DFT results

crystal; space group; case; method; theoretical E_gap [eV]; expt.
chalcopyrite GaAgSe2; -; -; an optimally tuned hybrid with spin-orbit coupling; 1.7; band gap 1.83 eV
monoclinic Sr2GeO4; No. 14; -; r2SCANh; 5.4; -
CaGdAlO4; I4mm; -; DFT-r2SCAN; 3.8; CaGdAlO4 (I4/mmm): band gap 4.5 eV (single crystal)
luzonite-type In0.25Ga0.75P; -; -; DFT-HSE06; 2.1; -
Ti2Si; I4/mcm; -; DFT (LDA); 0.0; -
trigonal BiGeTe3; No. 162; -; DFT-HSE06; 0.3; -
hexagonal GdCl3; No. 176; -; DFT-r2SCAN; 3.4; -
monoclinic Ga7Cu8SbO16; No. 8; no spin; r2SCANh; 2.3; -
monoclinic Zn7PbCa8O16; No. 8; -; DD-r2SCANH with spin-orbit coupling; 3.5; -
hexagonal MgRbF3; -; -; DFT-HSE06; 9.4; -
triclinic V2Ca2O7; No. 2; -; DFT-HSE06; 4.5; band gap 2.67 eV (powder, UV-visible absorption edge)
tetragonal AlTc3W2; No. 123; -; DFT-r2SCAN; 0.0; -